Simulation summary

Compound, Space group, System, expt., Method, Computed Eg [eV]
orthorhombic niobium aluminum boride (NbAlB4), "Pmmm, orthorhombic", -, -, LAK, 0.0
tetragonal calcium zinc nitride (Ca2ZnN2), "I4/mmm, tetragonal", (001)-plane biaxial strain: +2.4%, "unstrained Ca2ZnN2 (crystalline Ca2ZnN2, I4/mmm): band gap 1.6 eV (powder)", HSE06@PBE, 1.9
YScGaN3, Cmmm, -, -, DFT (PBE), 0.5
orthorhombic GaB3N3P, "Pmm2, orthorhombic", external pressure of 2 GPa, -, rev-vdW-DF2, 1.5
trigonal yttrium indium nitride (YIn2N3), "P-3m1, trigonal", in the unit cell of YSc2N3, -, DFT-LDA, 1.2
orthorhombic BAl2PAs2, "Imm2, orthorhombic", -, -, GW (G0W0@PBE), 1.3
tetragonal lanthanum cobalt copper antimonide (La2CoCuSb4), "P-4m2, tetragonal", -, -, WC, 0.0
MnCrO2, I41/amd, -, -, AM05, 0.0
tetragonal barium aluminum tantalum oxide (Ba2AlTaO6), "P4/mmm, tetragonal", "+1.8% shear, axes [100] and [001]", -, HSE06@PBE, 2.8
SrLuCuS3, Cmcm, -, -, HSEsol, 2.2
gamma-GaSe, -, -, band gap 2.1 eV (Photoluminescence), PBE+D3(BJ), 0.8
orthorhombic lanthanum yttrium tantalum oxide (La2YTaO7), "Cmmm, orthorhombic", external pressure of 7.5 GPa, -, HSE06@PBE, 4.7